Simulation summary

## ThCl (P4/nmm)
r2SCAN results
average volume per atom: 28.6 Å³/atom

## trigonal Li₂SiN₂ (P-3m1, trigonal)
HSE06 results
average volume per atom: 7.8 Å³/atom

## monoclinic CoAlV₂O₈ (P2, monoclinic)
r2SCAN results
average volume per atom: 9.0 Å³/atom

## orthorhombic BiPaO₄ (Pmmn, orthorhombic)
BEEF-vdW results
average volume per atom: 14.2 Å³/atom

## CsCl-type LuPd
PBEsol results
average volume per atom: 19.5 Å³/atom
experiment: volume = 19.91 Å³/atom (diffraction)

## defect chalcopyrite CdIn₂Se₄ (I-4, tetragonal)
r2SCAN+rVV10 results
average volume per atom: 28.6 Å³/atom

## Zr6RuBiSe (P-6)
r2SCAN results
average volume per atom: 21.2 Å³/atom

## Cd4N2Te (R3)
r2SCAN results
average volume per atom: 28.4 Å³/atom

## inverse perovskite Sc₃InN
PBEsol results
average volume per atom: 17.2 Å³/atom
experiment: volume = 17.60 Å³/atom (diffraction)

## rhombohedral CsK₂TbCl₆ (R3, rhombohedral)
PBEsol results
average volume per atom: 33.6 Å³/atom

## tetragonal NaHoIn₆ (P4/mmm, tetragonal)
r2SCAN results
average volume per atom: 24.6 Å³/atom

## tetragonal Nb₂N₃ (P-4m2, tetragonal)
r2SCAN results
average volume per atom: 10.3 Å³/atom

## rhombohedral KHf₃P₄ (R-3m, rhombohedral)
r2SCAN results
average volume per atom: 21.2 Å³/atom

## SrZrO3 (Pnma)
r2SCAN results
average volume per atom: 13.9 Å³/atom
experiment: volume = 13.79 Å³/atom (diffraction)

## KI (P63/mmc)
r2SCAN results
average volume per atom: 55.6 Å³/atom
experiment: KI (Fm-3m): volume = 43.78 Å³/atom (diffraction)

## orthorhombic AgBi₃O₄I₂ (Amm2, orthorhombic)
HSE06 results
average volume per atom: 21.3 Å³/atom

## orthorhombic ThSi₂As₄ (Cccm, orthorhombic)
r2SCAN results
average volume per atom: 23.8 Å³/atom

## ThAsPo2 (Cmcm)
r2SCAN+rVV10 results
average volume per atom: 31.0 Å³/atom

## K2TlSbO3 (R3)
r2SCAN+rVV10 results
average volume per atom: 21.5 Å³/atom

## HgGe3Te4 (Pm-3m)
r2SCAN+rVV10 results
average volume per atom: 26.5 Å³/atom

## trigonal TlPd₂Se₃ (P-3m1, trigonal)
r2SCAN results
average volume per atom: 23.6 Å³/atom

## hexagonal LaMgHg (P-62m, hexagonal)
r2SCAN results
average volume per atom: 27.1 Å³/atom

## LiThCu4 (F-43m)
PBE results
average volume per atom: 16.0 Å³/atom

## hexagonal MgAl₂C₂ (P6₃/mmc, hexagonal)
r2SCAN results
average volume per atom: 11.6 Å³/atom
experiment: MgAl2C2 (P-3m1): volume = 11.49 Å³/atom (298 K, diffraction)